| Crystal | Space group | System | Functional | Remark | Result | measured |
|---|---|---|---|---|---|---|
| SnGe2SiO8 | C2/m | - | MACE-MPA-0 (machine-learned potential) | - | arithmetic mean of the Voigt and Reuss shear moduli 129.8 GPa; Young's modulus (Voigt–Reuss–Hill average) 323.5 GPa | - |
| CsTlBr3 | Fm-3m | - | hybrid DFT (HSE06) | - | calculated minimum vertical band gap 1.597 eV | - |
| NaLi6BiO6 | R-3m | - | DFT (PBE) | - | minimum optical phonon frequency ω_min at the Γ point (imaginary modes negative) -93.13 cm-1; average electronic part of the relative permittivity 3.872; n_avg (long-wavelength limit, mean over directions) 1.968 | - |
| WMoSTe3 | P3m1 | -2.4% biaxial strain in the (0001) plane | rev-vdW-DF2 | - | relative change in the (0001) interplanar spacing 1.207 % | - |
| Ag4Cl3Br | P4/mmm | - | GFN1-xTB (tight binding) | - | calculated minimum vertical band gap 0.974 eV | - |
| BiSbSe2Te | R3m | - | PBE+D3(BJ) | - | hole conductivity effective mass (directional harmonic mean) 0.126 m₀; arithmetic mean of the Voigt and Reuss shear moduli 24.44 GPa; Young's modulus (Voigt–Reuss–Hill average) 60.79 GPa; C11 83.56 GPa; C12 24.02 GPa | - |
| Sn3SiO8 | R-3 | +2.4% biaxial strain in the (0001) plane | vdW-DF2 | doubtful | hole conductivity effective mass (directional harmonic mean) 2.311 m₀ | - |
| ZrTiAs2 | P-6m2 | P-6m2 order with 9% unlike pairs | DFT (PBE) | doubtful: it includes the strain energy of another functional's geometry | enthalpy of formation -1.02 eV per atom | - |
| KMgAs | P4/nmm | +3% biaxial strain in the (100) plane | PW91 | - | calculated minimum vertical band gap 0.876 eV | - |
| rutile FeF2 | - | +1% uniaxial strain along [001] | DFT (r2SCAN) | - | minimum optical phonon frequency ω_min at the Γ point (imaginary modes negative) 63.66 cm-1 | - |
| Ti3ZrSi8 | Cm | - | DFT (PBE) | - | enthalpy of formation -0.57 eV per atom | - |
| W3Ag | P2/m | +1% biaxial strain in the (001) plane | MACE-MPA-0 (machine-learned potential) | - | strain energy per atom 3.490 meV per atom; average of the two in-plane principal stresses (tension taken as positive) 3.396 GPa | - |
| Zr2NTe | Pmm2 | +3% biaxial strain in the (100) plane | RPBE | - | average volume per atom 19.7 A^3/atom | - |
| NaH2OCl | Cmcm | - | DFT (PBEsol) | - | average volume per atom 13.7 A^3/atom | - |
| orthorhombic ZnSiN2 | - | +0.5% uniaxial strain along [100] | r2SCAN+rVV10 | - | conduction-band effective mass 0.34 m₀ | - |
| ScSi2NbO8 | I-4m2 | - | TASK | - | calculated band gap 3.78 eV | - |
| Ge2SbGaTe5 | P3m1 | - | DFT (LDA) | - | near-Fermi-level density of states (DOS, window half-width ≈ 0.2 eV) 0.280 states/eV per atom | - |
| K3NiO3 | C2/m | - | PBE+U | - | enthalpy of formation -1.37 eV per atom | - |
| Hg7S4Se3 | R3m | - | Stillinger-Weber (force field) | - | minimum optical phonon frequency ω_min at the Γ point (imaginary modes negative) 20.86 cm-1 | - |
| GaAl2N3 | P63mc | +1.8% shear strain between [1-100] and [0001] | PBE+D4 | - | conduction-band effective mass 0.25 m₀ | - |
| Nb3MoCo12 | P4/mmm | - | revPBE | - | near-Fermi-level density of states (DOS, window half-width ≈ 0.4 eV) 1.000 states/eV per atom | - |
| NdOBr | Cmme | +0.75% uniaxial strain along [100] | DFT (PBEsol) | - | average volume per atom 19.7 A^3/atom | unstrained NdOBr (P4/nmm): volume 20.49 Å³/atom (diffraction) |
| WS3 | P4/nmm | at 6 GPa | GFN1-xTB (tight binding) | - | average volume per atom 24.3 A^3/atom | - |
| SrCaCo2O5 | Pmmm | -0.8% biaxial strain in the (001) plane | DFT (PBEsol) | - | net magnetization 0.56 Bohr magnetons per atom | - |
| CHfSiO6 | P1 | +1% biaxial strain in the (100) plane | DFT (PBEsol) | - | strain energy per atom 1.640 meV per atom; average of the two in-plane principal stresses (tension taken as positive) 2.413 GPa | - |
| phenacite-type Ge3N4 | - | +1% biaxial strain in the (0001) plane | BLYP | - | conduction-band effective mass 0.21 m₀ | - |
| B2NP | P3m1 | -1% biaxial strain in the (11-20) plane | PET-MAD-S 1.6 (machine-learned potential) | - | average volume per atom 8.7 A^3/atom | - |
| KAgZrS3 | Cmcm | - | PET-OMAD-S+D3(BJ) (machine-learned potential) | - | enthalpy of formation -1.30 eV per atom | - |
| TaNbN2 | C2 | -2.4% uniaxial strain along [100] | revTPSS | - | hole conductivity effective mass (directional harmonic mean) 0.789 m₀; strain energy per atom 13.15 meV per atom; axial stress under uniaxial loading (tensile positive) -16.16 GPa | - |
| BaCuRuAs2 | I-4m2 | +3% uniaxial strain along [001] | DFT (r2SCAN) | - | near-Fermi-level density of states (DOS, window half-width ≈ 0.2 eV) 0.709 states/eV per atom; strain energy per atom 3.225 meV per atom; axial stress under uniaxial loading (tensile positive) 1.592 GPa | - |
| Hg5Sn | R32 | - | r2SCAN+SOC | - | near-Fermi-level density of states (DOS, window half-width ≈ 0.2 eV) 0.340 states/eV per atom | - |
| MgAl | Fd-3m | - | DFT (PBE) | doubtful | relative energy vs. R-3m ordering -0.175 meV per atom | - |